Simulation summary

Q: What does MS2 give for BiAsSeTe2 [R3m, rhombohedral] (in the unit cell of BiSbSeTe2)?
A: The computed bandgap is 0.17 eV.

Q: What does PBEsol give for nitratine (NaNO3) [R-3c] (+1.2% biaxial strain in the (0001) plane)?
A: The E_strained − E_unstrained is 0.471 meV/atom and the ⟨σ_∥⟩ (tension positive) is 0.744 GPa.

Task: estimate the MACE-MPA-0 (machine-learned potential) result for ThNi2 [Fd-3m, cubic].
Answer: bulk elastic modulus 108 GPa

Q: What does HSE03 give for ordered Cd0.4Zn0.6Te [R3m, rhombohedral]?
A: The computed minimum direct energy gap is 1.546 eV.
When Cd0.4Zn0.6Te (alloy, zincblende, F-43m) is measured, the optical gap is 1.7 eV (film, direct, thermally evaporated, annealed at 400 C in Ar, UV-VIS-NIR spectroscopy).

Task: estimate the LDA result for NbW3S8 [P-6m2] (remark: doubtful: it includes the strain energy of another functional's geometry).
Answer: ΔH_f -1.08 eV atom⁻¹

Q: What does GLLB-SC give for M'-YTaO4 [P2/c, monoclinic]?
A: The computed bandgap is 6.68 eV.
In experiments on it, the optical gap is 5.1 eV (at an unstated temperature, from absorption and luminescence, on a powder).

Q: What does PBEsol give for MnFeGe [P6_3/mmc, hexagonal] (+2.25% [1-100]/[0001] shear strain)?
A: The magnetic moment is 0.90 Bohr magnetons per atom.

Task: estimate the r2SCAN result for SrCa2F6 [P-3m1, trigonal].
Answer: hole effective mass m_h* harmonically averaged over directions 2.567 m₀, G_VRH 39.35 GPa, modulus of elasticity (Hill average) 102.0 GPa, elastic stiffness constant C11 131.0 GPa and elastic stiffness constant C12 57.20 GPa

Task: estimate the PBE result for cubic PbTiO3 (pressure: 4 GPa).
Answer: volume 12.2 Å³ per atom
Experimentally, PbTiO3 (P4mm) at ambient pressure has a volume of 12.68 Å³/atom (298 K, diffraction).

Task: estimate the PBE result for CoAg [P-6m2, hexagonal] (non-spin-polarized).
Answer: energy relative to the ferromagnetically initialized state 396.2 meV per Co atom

Task: estimate the PBE+D3(BJ) result for Pt2SnTe6 [P-3m1] (-3% uniaxial strain along [1-100]).
Answer: D(E) averaged from about 0.2 eV below to about 0.2 eV above E_F 0.460 states/eV per atom, E_strained − E_unstrained 5.377 meV/atom and longitudinal stress in uniaxial tension (+) or compression (−) -2.091 GPa

Task: estimate the vdW-DF-C09 result for NbVC [P3m1].
Answer: D(E) averaged from about 0.2 eV below to about 0.2 eV above E_F 0.569 states/eV per atom and mean magnitude of the group velocity on the Fermi surface 2.442 10⁵ m/s

Task: estimate the r2SCAN result for FeNiSbI [P3m1].
Answer: D(E) averaged from about 0.2 eV below to about 0.2 eV above E_F 0.897 states/eV per atom, mean magnitude of the group velocity on the Fermi surface 2.766 10⁵ m/s, spin polarisation of the electronic states near the Fermi level -49.11 % and largest atomic spin magnetic moment 2.286 μ_B

Task: estimate the PBEsol result for CsPbCl3 [R3m] (-1% biaxial strain in the (0001) plane).
Answer: out-of-plane strain ε_⊥ for the (0001) orientation 2.142 %

Q: What does PBE give for InFeO3 [R32, rhombohedral]?
A: The largest atomic spin magnetic moment is 3.813 μ_B.

Task: estimate the LAK result for WAl2 [Cmmm, orthorhombic].
Answer: D(E) averaged from about 0.2 eV below to about 0.2 eV above E_F 0.551 states/eV per atom

Task: estimate the AM05+SOC result for CsCl-type SiRu (-1.6% biaxial strain parallel to (001)).
Answer: volume 12.0 Å³ per atom

Q: What does r2SCAN give for ordered Sn0.5Ge0.5S0.5Se0.5 [R3m, rhombohedral]?
A: The ΔH_f is -0.28 eV atom⁻¹.

Q: What does PET-OMat-S+D3(BJ) (machine-learned potential) give for ZrSn3S8 [R-3m, rhombohedral] (+1.5% biaxial strain parallel to (0001)) (remark: without LO-TO splitting)?
A: The highest Γ-point phonon frequency is 317 1/cm.

Task: estimate the MACE-MPA-0+D3(BJ) (machine-learned potential) result for MgS [P63mc].
Answer: min. optical phonon freq. at Γ (imag. as negative) 59.67 1/cm

Task: estimate the PBE result for TiSiO4 [P2, monoclinic] (+3.6% biaxial strain parallel to (001)) (remark: doubtful).
Answer: effective mass of electrons 7.52 m₀

Q: What does PBE give for hcp Fe [P63/mmc] (+1.5% biaxial strain in the (0001) plane)?
A: The D(E) averaged from about 0.2 eV below to about 0.2 eV above E_F is 1.282 states/eV per atom, the mean magnitude of the group velocity on the Fermi surface is 3.516 10⁵ m/s, the E_strained − E_unstrained is 8.252 meV/atom and the ⟨σ_∥⟩ (tension positive) is 8.943 GPa.

Q: What does PBEsol give for AgZn2GaO4 [P2/m, monoclinic] (uniaxially strained by -1.2% along [001])?
A: The hole effective mass m_h* harmonically averaged over directions is 0.597 m₀, the E_strained − E_unstrained is 0.533 meV/atom and the longitudinal stress in uniaxial tension (+) or compression (−) is -1.203 GPa.

Q: What does PBE give for Pb2TiSnO6 [Pmm2] (+1% biaxial strain in the (010) plane)?
A: The effective mass of electrons is 0.64 m₀.